Calculated properties

Na₂SnGeP₂ (space group Pmn2₁, No. 31), (010) surface
functional: r2SCAN+rVV10
remark: may be polar
surface formation energy: 0.77 J/m²

In4Se3S3 (space group P3m1)
functional: r2SCAN+rVV10
elastic shear modulus: 17 GPa
tensile modulus: 45 GPa

ZrNbNi3Si (space group R3m)
functional: r2SCAN meta-GGA
E_f: -0.54 eV/atom

Li₃Cu(SO₄)₂·2H₂O (space group P1, No. 1)
functional: r2SCAN meta-GGA
E_ST (hole): 1.35 eV
self-trapped hole (STH) level above E_v: 2.76 eV

Cd(NH₃)₂F₂ (space group C2/m, No. 12)
functional: r2SCAN+D4
bulk modulus B_0: 56 GPa

NaBaSnTaO₆ (space group P4/nmm, No. 129)
functional: r2SCAN meta-GGA
computed bandgap energy: 4.36 eV

GeSi7 (space group I213)
functional: r2SCAN+rVV10
E_f: 0.00 eV/atom

SnGeSi₈ (space group Cm, No. 8)
functional: r2SCAN meta-GGA
volume: 21.6 Å3/atom

V2B5 (space group P6/mmm)
functional: r2SCAN meta-GGA
volume: 7.7 Å3/atom

Sc₆WO₁₂ (space group R3̄, No. 148)
functional: HSE06 hybrid DFT
computed smallest direct gap: 4.83 eV
computed fundamental gap including spin–orbit effects: 4.61 eV

PbMg4Zn14Sn3Te2O32 (space group C2), start: r²SCAN
functional: GW (G0W0 from r2SCAN)
computed bandgap energy: 3.58 eV

β-GaSe
functional: HSE06+D3
E_f: -0.67 eV/atom
measured: GaSe (P-6m2): formation enthalpy -159 kJ/mol (298 K)